DFT results

According to GGA-PBEsol, hexagonal CO₂ (P6₂22) has a calculated direct gap Eg,dir of 6.171 eV.
At the HSE06@PBE level, Sn3PtS6Se2 (Cm) shows a calculated direct gap Eg,dir of 1.412 eV.
In experiments on unstrained Si3N4 (c (cubic), Fd-3m), the band gap is 4.8 eV. At the PBE0@PBE level, β-Si₃N₄ (P6₃/m) ((10-10) in-plane biaxial strain of -0.5%) shows a calculated direct gap Eg,dir of 6.777 eV.
According to GGA-PBEsol, Li4C2PN3 (Amm2) (+2.4% uniaxial strain along [001], other dimensions held) has a calculated direct gap Eg,dir of 2.233 eV.
In the lab, unstrained Al2Se3 (wurtzite, P63mc) shows a band gap of 3.1 eV (298 K). At the r²SCAN level, hexagonal Al₂Se₃ (P6₁) (lattice parameters set to Al₂S₃ values) shows a calculated direct gap Eg,dir of 2.800 eV.
When ZnO (F-43m) is measured, the band gap is 3.27 eV (zinc blende). At the GW (G0W0 from PBE) level, cubic ZnO (F-43m) shows a calculated direct gap Eg,dir of 1.673 eV.
According to revPBE+D3(BJ), cubic Cd₄Te₃Se (P-43m) has a calculated direct gap Eg,dir of 0.743 eV.
At the HSE level, TiCrS4 (P-6m2) (remark: doubtful) shows a calculated direct gap Eg,dir of 0.961 eV.
As measured, unstrained SnSe2 (CdI2 type, P-3m1) has a smallest direct gap of 1.97 eV (single crystal, 77 K, allowed direct transitions, optical absorption edge). According to LDA, 1T-SnSe₂ (uniaxially strained by +1.5% along [11-20]) (remark: doubtful: the gap is so narrow that the bands may be crossed or inverted) has a calculated direct gap Eg,dir of 0.542 eV.
When LiTaO3 (R3c) is measured, the smallest direct gap is 4.9 eV (298 K). According to HSE, LiTaO3 (R-3c) has a calculated direct gap Eg,dir of 4.874 eV.
Experimentally, unstrained Al2O3 (R-3c) has a band gap of 8.8 eV. At the r2SCAN+D3(BJ)-ATM level, κ-Al₂O₃ ((001) in-plane biaxial strain of -1%) shows a calculated direct gap Eg,dir of 6.173 eV.
According to r2SCANh, monoclinic HfSn₃S₅Se₃ (Pm) (lattice parameters set to TiSn₃S₅Se₃ values) (remark: doubtful: the step to a band edge, which was taken from another method's bands, may not hold here) has a calculated direct gap Eg,dir of 0.976 eV.
According to LDA, trigonal WSeTe (P-3m1) has a calculated direct gap Eg,dir of 1.377 eV.
According to HSE06@PBE, monoclinic Cd₆S₂SeTe₃ (Cm) ((001) in-plane biaxial strain of -1%) has a calculated direct gap Eg,dir of 1.332 eV.
Experimentally, unstrained MgBr2 (P-3m1) has a band gap of 8.2 eV. According to HSE06@PBE, CdI2-type MgBr₂ (+1% biaxial strain parallel to (0001), zero out-of-plane strain) has a calculated direct gap Eg,dir of 5.435 eV.
According to HSE03, tetragonal Pb₂ZrTiO₆ (P4mm) has a calculated direct gap Eg,dir of 3.934 eV.